| crystal | symmetry | theory | atomic volume [A^3/atom] | expt. |
|---|---|---|---|---|
| trigonal TiCrAlC | No. 164 | r2SCAN | 12.5 | - |
| orthorhombic Ta7Mo5 | No. 65 | r2SCAN | 16.9 | - |
| hexagonal Ti6PdSn2 | No. 189 | r2SCAN | 18.2 | - |
| orthorhombic Cu2RhGe | No. 69 | r2SCAN | 12.8 | - |
| LiPdAu2O4 | C2/m | r2SCAN | 11.8 | - |
| triclinic Li6V2O7 | No. 2 | r2SCAN+U | 8.9 | - |
| tetragonal WCrRh6 | No. 123 | r2SCAN | 13.8 | - |
| orthorhombic ZrNi | No. 51 | r2SCAN | 16.4 | ZrNi (Cmcm): volume 16.65 Å³/atom (diffraction) |
| hexagonal Ca2NiCuP2 | No. 187 | r2SCAN | 18.0 | - |
| hexagonal Y3Mg3CuGa2 | No. 189 | r2SCAN | 22.1 | - |
| BaSrPd2 | Pmc21 | r2SCAN | 28.9 | - |
| tetragonal SrGa2Te4 | No. 97 | r2SCAN+rVV10 | 32.5 | SrGa2Te4 (Cccm): volume 32.54 Å³/atom (diffraction) |
| TaRh2 | C2/m | r2SCAN | 15.0 | - |
| V6MnIn | Pm-3 | r2SCAN | 14.1 | - |
| orthorhombic Pd3Cd2In | No. 65 | r2SCAN | 17.1 | - |
| monoclinic Y2MnSi2 | No. 12 | r2SCAN | 20.2 | - |
| orthorhombic FePt2 | No. 63 | r2SCAN | 14.5 | - |
| Th2CoB10 | Pbam | r2SCAN | 10.1 | volume 10.16 Å³/atom (diffraction) |
| triclinic C9H3BCl4F2N2 | No. 2 | r2SCAN+rVV10 | 13.3 | volume 13.74 Å³/atom (90 K, diffraction) |
| tetragonal RhPd9Pt2 | No. 123 | r2SCAN | 14.9 | - |
| monoclinic C16H10F2N2 | No. 14 | r2SCAN+rVV10 | 9.4 | - |
| C12H12CdCl2N2 | C2/c | r2SCAN+rVV10 | 10.7 | - |
| orthorhombic TiPd2Pt | No. 38 | r2SCAN | 14.9 | - |
| trigonal Ni2Rh7 | No. 162 | r2SCAN | 13.2 | - |